Calculated properties

We ran DFT (PBEsol) on rock-salt CaTe (Fm-3m) (-1% biaxial strain in the (111) plane) and found that its V/N is 30.8 Å³/atom. Experimentally, unstrained CaTe (Fm-3m) has a volume of 31.93 Å³/atom (diffraction).
We ran PBE+D3(BJ)+SOC on GaAlP2 (P3m1) and found that its hole effective mass (harmonic mean over directions) is 0.372 m_0.
We ran PET-OMAD-S (machine-learned potential) on fcc La (Fm-3m) and found that its Hill shear modulus is 1.61 GPa, its polycrystalline Young's modulus (Hill) is 4.74 GPa, its elastic constant C11 is 30.50 GPa, its elastic constant C12 is 26.46 GPa, its elastic constant C44 is 1.39 GPa and its highest zone-center phonon frequency of the computed cell is 57.80 cm^-1. In the lab, it shows a C11 of 34.5 GPa (fcc, single crystal, 298 K, metastable fcc phase), a C12 of 20.4 GPa (fcc, single crystal, 298 K, metastable fcc phase) and a C44 of 18 GPa (fcc). In the lab, La (P63/mmc) shows a shear modulus of 15 GPa (298 K). In the lab, La (dhcp, P63/mmc) shows a Young's modulus of 36.6 GPa (300 K).
We ran DFT (PBE) on VGeSi (No. 129) and found that its calculated bandgap energy is 0.00 eV.